Simulation summary

With DFT (r2SCAN), we obtain for YZr4N6 (Cmcm, No. 63) an energy of formation of -1.92 eV/atom.

With DFT (r2SCAN), we obtain for Rb3Pd4F12 (Im-3m) an energy of formation of -1.99 eV/atom.

With DFT (r2SCAN), we obtain for Mg3Pt12Sb (P4/mmm, No. 123) an energy of formation of -0.53 eV/atom.

With DFT (r2SCAN), we obtain for L21 Co2TiGe an energy of formation of -0.50 eV/atom. As measured, Co2TiGe (Fm-3m) has a formation enthalpy of -237 kJ/mol (give or take 0.039, at 298 K, by direct synthesis calorimetry).

Calculations on CoRuSe4 (P21/c, No. 14) with DFT (r2SCAN) yield an energy of formation of -0.41 eV/atom.

With DFT (r2SCAN), we obtain for Y3Zr2N4 (C2/m, No. 12) an energy of formation of -1.73 eV/atom.

Calculations on cubic strontium zirconium trioxide with PBE0 yield an energy of formation of -3.39 eV/atom. Experiment gives SrZrO3 (Pnma) a formation enthalpy of -1767.3 kJ/mol, or -3.6634 eV/atom (298 K).

Calculations on Sr2Au3Sb (Fmmm, No. 69) with DFT (r2SCAN) yield an energy of formation of -0.86 eV/atom.

Calculations on Si2TeSe2 (Cc, No. 9) with r2SCAN+rVV10 yield an energy of formation of -0.06 eV/atom.

With r2SCAN+U, we obtain for tetragonal Ba2YCu3O6 (P4/mmm, No. 123) an energy of formation of -2.19 eV/atom.

Calculations on Ti5MnSb2 (I4/mcm) with DFT (r2SCAN) yield an energy of formation of -0.45 eV/atom.

With r2SCAN+rVV10, we obtain for chalcopyrite cadmium germanium diarsenide an energy of formation of -0.13 eV/atom. In experiments on CdGeAs2 (I-42d), the formation enthalpy is -64.8 kJ/mol, or -0.168 eV/atom.